Calculated properties

HLE17 run on monoclinic Ba5N2SeS [Cm] finished: electron band mass = 0.66 mₑ
PBEsol+SOC run on cubic Fe [Fm-3m], uniaxial strain ∥ [111]: +0.5% (remark: doubtful) finished: total magnetic moment per atom = 0.43 Bohr magnetons per atom [experiment: unstrained Fe (Im-3m): saturation moment per atom = 2.22 μB (bulk)]
MS2 run on tetragonal PtMn [P4/mmm] (remark: doubtful: the run may have ended in a false, metastable or unconverged electronic or spin state) finished: density of states N(E) averaged over approximately EF ± 0.4 eV = 0.429 states/eV per atom, largest local magnetic moment (spin contribution) = 3.778 μ_B [experiment: ordered moment = 4.3 μB (powder, for Mn, 295 K, neutron diffraction)]
PET-MAD-S 1.6 (machine-learned potential) run on orthorhombic WRuIr2O8 [Cmm2] finished: K0 = 239 GPa
rVV10 run on AlGa3Sn4S4 [Pm], at 4.5 GPa (remark: doubtful: the cells may differ in a second way, such as a distortion that only some of them made, so their differences needn't come from the stated change) finished: volume = 22.7 Å^3/atom
N12 run on CdSn4Se5 [I4/m], at 1.5 GPa finished: volume = 25.3 Å^3/atom
DFT (PBEsol) run on Cu2ZnSiSe4 [Pmn21], at 2 GPa finished: volume = 20.3 Å^3/atom
r2SCAN+D3(BJ) run on triclinic C12H14N4O6Zn [P-1] finished: wavenumber of the lowest-lying optical phonon at the Brillouin zone centre (negative if imaginary) = 35.73 1/cm